Calculations on Sc3O4 (#227) with DFT (r2SCAN) yield a volume of 12.4 Å³/atom. Calculations on AgInSn2SiN4 (P21/c) with r²SCAN+rVV10 yield a volume of 15.5 Å³/atom. Calculations on Ag3RuCl6 (#33) with r²SCAN+rVV10 yield a volume of 21.8 Å³/atom. With DFT (r2SCAN), we obtain for Be2Al3BO8 (#11) a volume of 7.7 Å³/atom. Calculations on Ni3TlBiS2 (#166) with DFT (r2SCAN) yield a volume of 17.5 Å³/atom. With DFT (r2SCAN), we obtain for In2WO3 (P21/c) a volume of 17.2 Å³/atom. With DFT-PBEsol, we obtain for Nb5Ga3 (#140) a volume of 16.4 Å³/atom. Experiment gives it a volume of 16.78 Å³/atom (diffraction). Calculations on Cs5BiH2 (#65) with r²SCAN+rVV10 yield a volume of 41.5 Å³/atom. Calculations on V3AsSe3 (#8) with r²SCAN+rVV10 yield a volume of 18.4 Å³/atom. With DFT (r2SCAN), we obtain for Ge2TaO6 (#7) a volume of 11.1 Å³/atom. With DFT (r2SCAN), we obtain for Li4Cu9AlAs2Cl2 (#99) a volume of 14.2 Å³/atom. With r²SCAN+rVV10, we obtain for ScSbSe2 (C2/m) a volume of 27.2 Å³/atom. Calculations on Zr9Nb11Si16 (#2) (without spin polarization) with DFT (r2SCAN) yield a volume of 16.8 Å³/atom. With r²SCAN+U+rVV10, we obtain for CoSbO3 (Pbcm) a volume of 12.0 Å³/atom. With r²SCAN+rVV10, we obtain for Sn3O5Te (#189) a volume of 20.7 Å³/atom. Calculations on TaMoO4 (#109) with r²SCAN+U yield a volume of 12.0 Å³/atom.